cubic Ag₄Nb₃O₁₂Ta (space group Im3̄m, no. 229)
functional: r²SCAN+rVV10
heat of formation: -2.13 eV/atom

orthorhombic Au₅Hf (space group Cmmm, no. 65)
functional: DFT-LDA
remark: doubtful: it includes the strain energy of another functional's geometry
heat of formation: -0.27 eV/atom

monoclinic Ag₂F₅Pd (space group C2/c, no. 15)
functional: GGA-PBEsol
heat of formation: -1.10 eV/atom

Zr2IrPtSi2 (space group Pmn21)
functional: MACE-MPA-0 (machine-learned potential)
heat of formation: -1.15 eV/atom

triclinic BrCl₃O₄Pb₄Sr₂ (space group P1, no. 1)
functional: rev-vdW-DF2
heat of formation: -1.84 eV/atom

orthorhombic AlLa₃Mg (space group Cmcm, no. 63)
functional: PET-OMat-S (machine-learned potential)
heat of formation: -0.18 eV/atom

trigonal Ca₂SnTe₃ (space group P3̄m1, no. 164)
functional: r²SCAN+SOC
remark: doubtful: it includes the strain energy of another functional's geometry
heat of formation: -1.33 eV/atom

monoclinic Ba₄GeMg₄Si₃ (space group Pm, no. 6)
functional: r²SCAN
heat of formation: -0.46 eV/atom

monoclinic Hf₃Pt₂Se₁₀ (space group C2/m, no. 12)
functional: PET-OMat-S+D3(BJ) (machine-learned potential)
heat of formation: -0.92 eV/atom

monoclinic STa₄Te₇ (space group Pm, no. 6)
functional: r²SCAN+D3(BJ)
remark: doubtful: it includes the strain energy of another functional's geometry
heat of formation: -0.51 eV/atom

monoclinic Cr₂FeS₄ (space group C2/m, no. 12)
functional: MACE-MPA-0 (machine-learned potential)
heat of formation: -0.56 eV/atom
lab value: Cr2FeS4 (Fd-3m): formation enthalpy = -488 kJ/mol, or -0.723 eV per atom (at 298 K, by galvanic cell measurements)

monoclinic BrHNa₂O (space group P2₁/m, no. 11)
functional: HSE
heat of formation: -1.52 eV/atom

chalcopyrite As₂GaIn
functional: PET-OMAD-S (machine-learned potential)
heat of formation: -0.25 eV/atom

hexagonal Hf₃N (space group P6₃22, no. 182)
functional: SCAN
heat of formation: -1.08 eV/atom

KNaPtAs2 (space group Cmcm)
functional: vdW-DF2
heat of formation: -0.56 eV/atom

cubic B₁₂U (space group Fm3̄m, no. 225)
functional: r²SCAN+rVV10
heat of formation: -0.28 eV/atom
lab value: formation enthalpy = -433.2 kJ/mol, or -0.3454 eV/atom (298 K)